DFT results

| crystal | symmetry | case | theory | result | experimental value |
|---|---|---|---|---|---|
| cubic Laves phase YIr2 | - | - | MACE-MPA-0 (machine-learned potential) | lowest optical phonon at the zone centre (negative if imaginary) 76.90 cm⁻¹ | - |
| SrCaSn2O6 | Imm2 | - | DFT-LDA | lowest optical phonon at the zone centre (negative if imaginary) -58.06 cm⁻¹; mean electronic relative permittivity 4.275; long-wavelength refractive index (mean over directions) 2.068 | - |
| zincblende ZnO | - | +1% (111) biaxial strain | Tersoff (force field) | lowest optical phonon at the zone centre (negative if imaginary) 651.5 cm⁻¹ | - |
| GaAlSb2 | C2/m | - | DFT (PBE) | lowest optical phonon at the zone centre (negative if imaginary) 36.44 cm⁻¹ | - |
| rhombohedral Li2TaVS6 | R3 | - | PET-OMAD-S (machine-learned potential) | lowest optical phonon at the zone centre (negative if imaginary) -52.08 cm⁻¹ | - |
| half-Heusler LuNiSb | F-43m | - | AM05 | lowest optical phonon at the zone centre (negative if imaginary) 165.8 cm⁻¹ | - |
| zincblende ZnS | - | +1% strain applied along the [111] axis | Stillinger-Weber (force field) | lowest optical phonon at the zone centre (negative if imaginary) 471.3 cm⁻¹ | - |
| cubic InN | F-43m | -1.5% (001) biaxial strain | DFT-LDA | lowest optical phonon at the zone centre (negative if imaginary) 470.6 cm⁻¹ | - |
| MoSSe | - | two-dimensional structure, biaxial in-plane strain ε = -3% | DFT (PBEsol) | lowest optical phonon at the zone centre (negative if imaginary) 140.4 cm⁻¹ | - |
| orthorhombic Mo2Ru3Ag3 | Amm2 | - | MACE-MPA-0 (machine-learned potential) | lowest optical phonon at the zone centre (negative if imaginary) 31.23 cm⁻¹ | - |
| orthorhombic InAlPSb | Pmm2 | - | DFT-LDA | lowest optical phonon at the zone centre (negative if imaginary) 65.00 cm⁻¹ | - |
| TaGa3 | I4/mmm | - | DFT (PBEsol) | lowest optical phonon at the zone centre (negative if imaginary) 98.17 cm⁻¹ | - |
| monoclinic HfGe2SiO8 | Pm | - | MACE-MPA-0 (machine-learned potential) | lowest optical phonon at the zone centre (negative if imaginary) 120.2 cm⁻¹ | - |
| YSc2GaN4 | R3m | on the lattice of YSc2InN4 | DFT (PBE) | lowest optical phonon at the zone centre (negative if imaginary) 25.11 cm⁻¹; mean electronic relative permittivity 10.26; long-wavelength refractive index (mean over directions) 3.203 | - |
| orthorhombic PdPt3 | Pmmm | - | EAM (force field) | lowest optical phonon at the zone centre (negative if imaginary) 74.41 cm⁻¹ | - |
| Cd3Se2Te | P3m1 | +3% biaxial strain in the (0001) plane, other dimensions held | r2SCAN meta-GGA | lowest optical phonon at the zone centre (negative if imaginary) 30.66 cm⁻¹ | - |
| trigonal Zn3S2Te | P3m1 | - | PET-OMAD-S (machine-learned potential) | lowest optical phonon at the zone centre (negative if imaginary) 42.08 cm⁻¹ | - |
| monoclinic CoPt7Ni6 | C2/m | - | MACE-MPA-0 (machine-learned potential) | lowest optical phonon at the zone centre (negative if imaginary) 54.54 cm⁻¹ | - |
| monoclinic TaMo5N6 | C2/m | - | MACE-MPA-0 (machine-learned potential) | lowest optical phonon at the zone centre (negative if imaginary) 100.2 cm⁻¹ | - |
| TaNbV2O10 | Pm | - | r2SCAN meta-GGA | lowest optical phonon at the zone centre (negative if imaginary) 36.88 cm⁻¹; mean electronic relative permittivity 5.063; long-wavelength refractive index (mean over directions) 2.250 | - |
| cubic Au4NBr | P-43m | - | r2SCAN+rVV10 | lowest optical phonon at the zone centre (negative if imaginary) 29.25 cm⁻¹ | - |
| K2CaC2O6 | R-3m | -2% biaxial strain in the (10-10) plane | DFT (PBEsol) | lowest optical phonon at the zone centre (negative if imaginary) 60.50 cm⁻¹; mean electronic relative permittivity 2.648; long-wavelength refractive index (mean over directions) 1.627 | unstrained K2CaC2O6 (R-3m): refractive index 1.605 (at 589 nm, in the basal plane) |
| trigonal Ga2NP | P3m1 | - | DFT (PBEsol) | lowest optical phonon at the zone centre (negative if imaginary) 88.85 cm⁻¹ | - |
| antipolar orthorhombic HfO2 | - | - | DFT (PBEsol) | lowest optical phonon at the zone centre (negative if imaginary) 79.89 cm⁻¹; mean electronic relative permittivity 4.906; long-wavelength refractive index (mean over directions) 2.215 | HfO2 (phase not stated): electronic permittivity 4 (from refractive index squared), refractive index 1.95 (infrared) |
| tetragonal GeSb2Se2Te2 | I-4m2 | - | SevenNet-l3i5 (machine-learned potential) | lowest optical phonon at the zone centre (negative if imaginary) -102.1 cm⁻¹ | - |
| tetragonal PtHg2 | P4/mmm | +1.5% strain applied along the [110] axis | PET-MAD-S 1.6 (machine-learned potential) | lowest optical phonon at the zone centre (negative if imaginary) 50.61 cm⁻¹ | - |
| Zn2SSe | P3m1 | +2% biaxial strain in the (0001) plane | DFT (PBE) | lowest optical phonon at the zone centre (negative if imaginary) 61.00 cm⁻¹ | - |
| alpha-PbO2-type SnO2 | Pbcn | - | DFT (PBE) | lowest optical phonon at the zone centre (negative if imaginary) 134.4 cm⁻¹ | - |
| tetragonal ordered Hf0.5Zr0.5O2 | P-4m2 | +2.4% (001) biaxial strain | DFT (PBE) | lowest optical phonon at the zone centre (negative if imaginary) -62.86 cm⁻¹ | - |
| IrPt | R-3m | +3% biaxial strain in the (10-10) plane, other dimensions held | MACE-MPA-0 (machine-learned potential) | lowest optical phonon at the zone centre (negative if imaginary) 68.44 cm⁻¹ | - |
| Co5Cu | P-6m2 | - | MEAM (force field) | lowest optical phonon at the zone centre (negative if imaginary) 68.85 cm⁻¹ | - |
| RuCuNi | I4mm | - | PET-OMat-S (machine-learned potential) | lowest optical phonon at the zone centre (negative if imaginary) 148.8 cm⁻¹ | - |